DFT results

## B2AsP [Cm, monoclinic]
DFT-r2SCAN results
mean distance from P to its 4 nearest neighbours: 1.986 Å
mean distance from As to its 4 nearest neighbours: 2.050 Å

## ordered W0.5Mo0.5Se2 [R3m, rhombohedral], in the unit cell of WMoS4
DFT-HSE06 results
computed band gap: 1.12 eV
experimental value: W0.5Mo0.5Se2 (monolayer, P63/mmc): optical gap 1.57 eV (monolayer, 300 K, photoluminescence)

## BaCdBiH [P3m1, trigonal]
DFT-PBEsol results
mean electron mass: 0.07 electron masses

## TaTi2Si3C6 [P3m1, trigonal]
DFT-PBEsol results
remark: without LO-TO splitting
top optical phonon: 788 cm⁻¹

## Ca4AuCu [I422, tetragonal], +2% (001) biaxial strain
DFT-r2SCAN results
volume: 29.7 Å³ per atom

## ZrGe [Cmcm], +3% biaxial strain in the (001) plane, other dimensions held
HSE12 results
computed band gap: 0.00 eV
experimental value: unstrained ZrGe (Pnma): band gap 0 eV (metallic, no gap)

## Al2BP2As [P3m1, trigonal]
PET-MAD-S 1.6+D3(BJ) (machine-learned potential) results
lowest optical phonon at the zone centre (negative if imaginary): 100.8 cm⁻¹

## ordered TiTaSe0.25S0.75 [I4mm, tetragonal]
r2SCAN+D3(BJ)-ATM results
energy of formation: -1.04 eV per atom

## Al4BAs3Sb2 [R3m], at 1 GPa
DFT-PBEsol results
remark: without LO-TO splitting
top optical phonon: 607 cm⁻¹

## HfSnO4 [Cmmm, orthorhombic], P = 2.5 GPa
TM results
computed smallest direct gap: 2.579 eV

## ordered AgBr0.75I0.25 [Pm-3m, cubic]
SG4 results
volume: 23.8 Å³ per atom

## Al3BSb4 [Pmm2, orthorhombic]
DFT (LDA) results
volume: 25.3 Å³ per atom

## antifluorite Li2Te
SevenNet-0 (machine-learned potential) results
volume: 22.9 Å³ per atom
experimental value: volume 22.93 Å³/atom (diffraction)

## RbSnAs [P3m1, trigonal]
DFT-PBEsol results
volume: 32.8 Å³ per atom

## CsRbAu2Br2F4 [Cm]
DFT-PBEsol results
energy of formation: -1.48 eV per atom

## ordered In0.5Ga0.5P [P3m1, trigonal]
DD-r2SCANH results
computed smallest direct gap: 1.482 eV
experimental value: In0.5Ga0.5P (alloy, F-43m): band gap 1.98 eV